| Formula | Space group | Case | Method | Remark | Result | experimental value |
|---|---|---|---|---|---|---|
| Ta₂Si | I4/mcm | - | r2SCAN | - | mean atomic volume 16.0 Å³/atom | - |
| In₄As₃S | I4̄2m | (102) surface plane | r2SCAN+rVV10 | - | E_surf 0.52 J m⁻² | - |
| ordered BiOBr₀.₅Cl₀.₅ | P4mm | - | r2SCAN, static, by perturbation theory | - | maximum static SHG coefficient for parallel polarizations 10.43 pm/V; powder average of the second-order non-linear coefficient d at zero frequency 4.90 pm/V | - |
| Ga₃SiCN₃ | Pm | - | r2SCAN+rVV10 | - | mean atomic volume 11.0 Å³/atom | - |
| CaMg₃Zn | P2₁/m | - | r2SCAN | - | 300 K resistivity of 8-nm-wide square nanowires from r2SCAN, corrected for spin-orbit interaction where applicable 18.2 μΩ·cm; τ_Drude (300 K, r2SCAN, SOC-corrected where applicable) 14.9 fs; Ziman resistivity ρ_e-ph at T = 77 K (r²SCAN plus SOC correction, if any) 2.17 μΩ·cm; unscreened free-carrier plasma energy (r2SCAN meta-GGA, any SOC correction included) 4.95 eV; relative increase in electron-phonon resistivity with temperature at room temperature in r²SCAN (spin-orbit correction included, if any) 0.361 % per K; resistivity anisotropy ρ_max/ρ_min (r2SCAN, with any spin-orbit correction) 1.97 | - |
| Sr2SiS4 | P21/m | - | r2SCAN | - | enthalpy of formation -1.82 eV/atom | - |
| 4H-SnS₂ | P6₃mc | - | HSE06+D3 | - | enthalpy of formation -0.52 eV/atom | SnS2 (berndtite, P-3m1): formation enthalpy -36.7 kcal/mol |
| K2Cu3Ge5O14 | P-1 | temperature: 300 | Boltzmann equation in PET-OMat, on a structure that the potential relaxed and DFT didn't | - | mode-averaged relative phonon linewidth ⟨Γ/ω⟩ (MLFF + BTE, 300 K) 3.96 %; fractional contribution of the wave-like channel to κ_ph at room temperature from the BTE using a machine-learning potential (MLP) 30.04 %; four-phonon scattering fraction for heat-carrying phonons at room temperature (BTE, MLIP) 15.5 %; phonon MFP at 50% of cumulative κ_L at room temperature from the Boltzmann transport equation with an MLIP 5.0 nm | - |
| ScBC | Cmcm | (101) surface | r2SCAN | - | E_surf 1.35 J m⁻² | - |
| Li2BiCo3O8 | R-3m | - | r2SCAN+U | - | elastic shear modulus 79 GPa; Young's modulus (Y) 198 GPa | - |
| Cu₂ZnGeTeS₃ | P1 | carriers: electrons | HSE06 with spin-orbit coupling where it matters, at 300 K | - | conduction-band DOS effective mass from HSE06 0.33 m₀ | - |
| Bi3Te2S2 | C2/m | - | r2SCAN | - | current spin polarisation (positive for majority spin) 0.00 %; smallest principal plasma frequency 1.52 eV; plasma frequency maximized over polarization directions 4.00 eV; resistivity–mean free path product 32.7 10⁻¹⁶ Ω m²; resistivity–mean free path product along the most favorable axis 18.5 10⁻¹⁶ Ω m²; resistivity scaling figure of merit ρ_0 × λ (worst axis) 95.4 10⁻¹⁶ Ω m² | - |
| LiZrAs | P4/nmm | - | r2SCAN+D4 | - | current spin polarisation (positive for majority spin) 0.00 %; square root of the Fermi-surface average of v_F² 3.77 10⁵ m/s; plasma frequency for light polarized along a 2.75 eV; ω_p (E ∥ b) 2.75 eV; ħω_p,c 3.60 eV; smallest principal plasma frequency 2.75 eV | - |
| AlSiO₃ | P3̄1m | - | harmonic phonons in HSE06 (as a correction to r2SCAN's) | - | HSE06 mean phonon frequency ⟨ω⟩ 521 cm-1; zero-point vibrational energy calculated with HSE06 97.0 meV/atom; HSE06 frequency of the lowest cell-doubling zone-boundary mode (imaginary modes shown as negative) 87 cm-1; upper limit of the phonon spectrum calculated with HSE06 1000 cm-1; rms vibrational amplitude of oxygen along a single axis at 0 K with the HSE06 hybrid functional 0.0491 Å; HSE06 mean force constant of O 326 N/m | - |
| Ag₂ZnSiO₄ | Pc | - | HSE06 | - | total magnetic moment per atom 0.00 μB per atom | - |
| Na6Hf2O7 | C2/c | - | r2SCAN | - | total magnetic moment per atom 0.00 μB per atom | - |
| ordered MgSiAs₁.₅P₀.₅ | C2 | - | Boltzmann equation in r2SCAN | - | off-diagonal share of the lattice thermal conductivity at room temperature from r2SCAN Boltzmann transport 0.32 %; max-to-min anisotropy ratio of the phonon thermal conductivity at room temperature from r²SCAN BTE calculations 1.07; smallest principal value of the lattice thermal conductivity tensor at room temperature from the Boltzmann transport equation with r²SCAN 17.03 W/m-K; average relative linewidth ⟨Γ/ω⟩ at room temperature from the r2SCAN phonon Boltzmann equation 0.64 %; Tr(κ_L)/3 (r2SCAN, T = 300 K) 17.66 W/m-K | - |
| Nd₂GeBr₂ | P3̄m1 | - | r2SCAN+rVV10 | - | enthalpy of formation -1.68 eV/atom | - |
| Sr₂CuN₂ | I4/mmm | (211) surface plane | r2SCAN | - | WF 2.38 eV | - |
| Zr₃Al₂O | P4₁32 | - | Boltzmann equation in r2SCAN | without scattering by electrons; metallic, and in good metals electrons carry most of the heat; the lattice part leaves out scattering by electrons, so may be too high | max-to-min anisotropy ratio of the phonon thermal conductivity at room temperature from r²SCAN BTE calculations 1.00; smallest principal value of the lattice thermal conductivity tensor at room temperature from the Boltzmann transport equation with r²SCAN 9.90 W/m-K; Tr(κ_L)/3 (r2SCAN, T = 300 K) 9.9 W/m-K | - |
| BaGd2NiO5 | Immm | - | PBEsol, at 300 K with vibrations | - | PBEsol volume at room temperature including vibrational effects 13.81 Å³/atom | volume 14.07 Å³/atom (diffraction) |
| Sr2Fe2O5 | Ima2 | - | r2SCAN+U+rVV10 | - | largest d_33 over all crystal orientations 4.51 pC/N; piezoelectric coefficient e_33 along the direction of its maximum 0.54 C/m2; largest thin-film transverse piezoelectric coefficient e31,f 0.76 C/m2; hydrostatic piezoelectric coefficient d_h 0.7 pC/N; minimum principal strain per unit electric field along the polar axis -3.8 pC/N; maximum shear piezoelectric coefficient 9.0 pC/N | - |
| HgIn₄P₄S | I4̄ | temperature: 900, bands: hse06, carriers: holes, doping: 19 | AMSET without the carriers' screening of phonons (r2SCAN's bands fitted to HSE06's, with spin-orbit coupling) | - | p-type carrier mobility at 900 K computed with AMSET 15 cm²/(V s); μ_h (AMSET, 900 K, second-best axis) 14 cm²/(V s); fraction of hole scattering due to polar phonons in the pure crystal at 900 K 91 %; inverse hole lifetime due to polar phonons in the impurity-free crystal at 900 K 144.5 per ps; μ_p from AMSET at 900 K and 10¹⁹ holes/cm³ 13 cm²/(V s); σ (p = 10¹⁹ cm⁻³, 900 K, AMSET) 21 S/cm | - |
| Sc₃Bi₂Te | C2/m | (101̄) surface plane | r2SCAN+rVV10 | - | WF 3.71 eV | - |